r2SCAN meta-GGA gives a neutral vacant O site in orthorhombic calcium metastannate (CaSnO₃) [Pnma, orthorhombic] a total magnetic moment change ΔM upon vacancy formation of 0.00 μ_B.

r2SCAN+rVV10 predicts that Sr4ZrN4 [P-1] has a theoretical density of 4.71 g/cm3, an energy above the convex hull of competing phases of -44 meV atom⁻¹ and an energy of cohesion of 4.84 eV atom⁻¹.

HSE06 hybrid DFT predicts that orthorhombic SbSe [Cmce, orthorhombic] has a calculated minimum direct band gap of 0.67 eV.

HSE06 hybrid DFT gives triclinic Cu₈NiGa₇O₁₆ [P1, triclinic] a calculated energy gap of 0.29 eV.

r2SCAN+rVV10 gives a neutral Pb vacancy in rock-salt PbTe [Fm-3m] a total magnetic moment change ΔM upon vacancy formation of 0.00 μ_B.

r2SCAN meta-GGA gives orthorhombic VCr₂B₄ [Immm, orthorhombic] a calculated energy gap of 0.00 eV.

HSE06 hybrid DFT predicts that triclinic Tb₂CuGe₄O₁₂ [P1̄, triclinic] (remark: 4f moments left out; the magnetic order is undecided) has a magnetization M of 0.00 μB/atom.

HSE06 hybrid DFT predicts that Sm2Ta2O7Cl2 [C2/m] (remark: 4f levels left out) has a calculated energy gap of 4.67 eV.

r2SCAN+rVV10 gives the (111) surface of tetragonal FeIn₃ [P4₂/mnm, tetragonal] a surface energy γ of 0.93 J/m^2.

r2SCAN meta-GGA gives interstitial Ni in Ba2SrB18 [P4/mmm] a Ni–host binding energy for a single guest atom of -2.63 eV, a ΔV_rel(Ni_i) of 5.2 Å^3 and a Δμ_tot of the cell upon incorporation of a single Ni atom of 1.01 μ_B.

r2SCAN meta-GGA gives the (001) surface of tetragonal Ag₂CdSnS₄ [I4̄2m, tetragonal] (remark: may be polar) a surface energy γ of 1.04 J/m^2.

r2SCAN meta-GGA gives AgCuCdSnSe4 [I-4] a bulk modulus B of 55 GPa.

r2SCAN meta-GGA gives the (015) surface of orthorhombic La₂IrGa [Amm2, orthorhombic] a surface energy γ of 0.96 J/m^2.

r2SCAN meta-GGA predicts that Ca3AuSn3 [C2/m] has a heat of formation of -0.77 eV atom⁻¹.

HSE06 hybrid DFT gives cubic PtSnTe [P2₁3, cubic] a calculated minimum direct band gap of 0.52 eV.

r2SCAN meta-GGA gives a dilute Mo solute in Zr4CN3 [R-3m] a ΔH_sol(Mo) of 0.52 eV, a Mo solution enthalpy at saturation of 0.84 eV and a lattice volume change per dissolved molybdenum atom of -4.5 Å^3.

r2SCAN meta-GGA gives the (102̄) surface of monoclinic YSb₃O₉ [P2₁/m, monoclinic] an E_vac − E_VBM of 6.72 eV.

r2SCAN, against HSE06's band edges gives interstitial F in AlSiCN [P3m1] a donor energy level below the bottom of the conduction band of 3.17 eV, an acceptor level above the VBM of 1.25 eV and an ionization energy of the deepest defect level, measured from the nearer band edge of 1.25 eV.

r2SCAN meta-GGA gives monoclinic Mg₅Cd₂In₅ [C2/m, monoclinic] a magnetization M of 0.00 μB/atom.

r2SCAN+rVV10 predicts that trigonal MnZrI₆ [P3̄1c, trigonal] has a shear elastic modulus of 9 GPa and an elastic modulus of 23 GPa.

r2SCAN meta-GGA predicts that monoclinic Ta₃VO₈ [Cm, monoclinic] has an elongation of the Wulff polyhedron of 1.12, a flatness of the crystal's equilibrium form of 1.02, a dominant facet family's share of the equilibrium crystal shape (ECS) area of 32 %, a Wulff-shape surface energy Σγ_hkl A_hkl/ΣA_hkl of 1.019 J/m^2, a formation energy of a 5 nm nanoparticle of -2.749 eV atom⁻¹ and a sphericity (Wulff construction) of 0.90.

r2SCAN meta-GGA predicts that a dilute As solute in Zr8C3N4 [C2/m] has a ΔH_sol(As) of 0.19 eV, an As solution enthalpy at saturation of 2.97 eV and a lattice volume change per dissolved arsenic atom of 14.9 Å^3.

r2SCAN meta-GGA predicts that monoclinic In₅S₇ [C2/m, monoclinic] has a theoretical density of 4.83 g/cm3, an energy above the convex hull of competing phases of 84 meV atom⁻¹, an energy of cohesion of 3.40 eV atom⁻¹ and an electronic density of states at the Fermi level N(E_F) of 0.09 per eV per atom.

r2SCAN+D4 predicts that triclinic Al₂Te₄O₁₁ [P1, triclinic] has a bulk modulus B of 25 GPa.

r2SCAN meta-GGA predicts that orthorhombic Gd₂Ni₂Al [Immm, orthorhombic] (remark: the magnetic order is undecided) has a largest atom-resolved magnetic moment of 7.14 μ_B, a magnetisation μ_0M of 0.00 T, an absolute value of the spin polarization at E_F of 0.00 % and a lowest energy among non-FM spin configurations, referenced to FM of -2 meV per magnetic atom.

r2SCANh gives monoclinic Ag₂₄Sb₇PS₃₂ [Cm, monoclinic] a volume of 23.9 Å3/atom.

r2SCAN meta-GGA predicts that rhombohedral Cd₂Al₂O₅ [R3m, rhombohedral] has a calculated minimum direct band gap of 1.00 eV.

HSE06 (on a learned potential's structures, which DFT didn't relax again where its forces were small, with any size correction from that potential's own relaxations, and in HSE06's lattice) predicts that orthorhombic FeGaO3 [Pna21] (ion: Li, by: interstitial, directions: 1) (remark: here with no correction for the supercell's size) has a lithium interstitial migration energy along the most favorable pathway (HSE06) of 0.651 eV.

r2SCAN+rVV10 predicts that tetragonal Li₂InAlS₄ [I4̄, tetragonal] has a volume of 21.0 Å3/atom.

r2SCAN, against HSE06's band edges gives an Ag atom occupying a Cd lattice site in tetragonal Cd₂SnSiP₄ [I4̄, tetragonal] an acceptor level above the VBM of 0.63 eV and an ionization energy of the deepest defect level, measured from the nearer band edge of 0.63 eV.

r2SCAN meta-GGA predicts that cubic PbPtSe [P2₁3, cubic] has a theoretical density of 12.00 g/cm3, an energy above the convex hull of competing phases of 22 meV atom⁻¹ and an energy of cohesion of 4.12 eV atom⁻¹.

Measurements on CaIn2P2 (P63/mmc) find a volume of 24.39 Å³/atom (90 K, diffraction). r2SCAN+rVV10 gives hexagonal CaIn₂P₂ [P6₃/mmc, hexagonal] a volume of 24.5 Å3/atom.